Simulation summary

Q: What does DFT-r2SCAN give for Al2PAs (R3m)?
A: The effective mass of electrons is 0.32 m₀.

Q: What does SevenNet-l3i5+D3(BJ) (machine-learned potential) give for HgMgS2 (mercury magnesium sulfide) (P3m1, No. 156)?
A: The lowest optical-branch frequency at the BZ center (negative for an imaginary mode) is 47.83 cm⁻¹.

Task: estimate the DFT-PBEsol result for 4H-SiC (P63mc, No. 186) (+1.6% [1-100] uniaxial strain).
Answer: volume per atom 10.5 Å3/atom
In experiments on unstrained SiC (R3m), the volume is 10.36 Å³/atom (diffraction).

Task: estimate the PBE+D3(BJ) result for a two-dimensional (2D) nanosheet of InOCl (+2.4% in-plane biaxial strain).
Answer: electron affinity χ 5.40 eV

Q: What does DFT-r2SCAN give for CsRbSn2Br6 (P4/mmm) (+1% biaxial strain in the (100) plane)?
A: The cell length c is 23.56 Å, the volumetric mass density is 3.851 g/cm^3, the average nearest-neighbor distance ⟨dNN⟩ is 3.157 Å, the smallest first-neighbour distance of bromine is 2.907 Å, the maximum distance from Br to its first-shell neighbors is 2.978 Å and the strain perpendicular to the (100) plane is -0.284 %.

Task: estimate the DFT (LDA) result for a two-dimensional (2D) nanosheet of Ge2NCl (-1% in-plane biaxial strain).
Answer: E_vac − E_VBM 4.98 eV

Q: What does DFT-HSE06 give for Na2LiNi3O6 (sodium lithium nickel oxide) (P-1, No. 2) ((010) biaxial strain, ε∥ = -4.5%, ε⊥ = 0)?
A: The net magnetic moment μ is 0.25 μB/atom.

Q: What does DFT-PBEsol give for Pd3Ag3Sn2 (Pmm2) (-2.4% biaxial strain in the (100) plane, other dimensions held)?
A: The DOS near EF (about ±0.2 eV) is 0.375 states/eV per atom, the energy difference ΔE with respect to the unstrained lattice is 19.20 meV/atom and the average in-plane stress (tensile positive) is -8.377 GPa.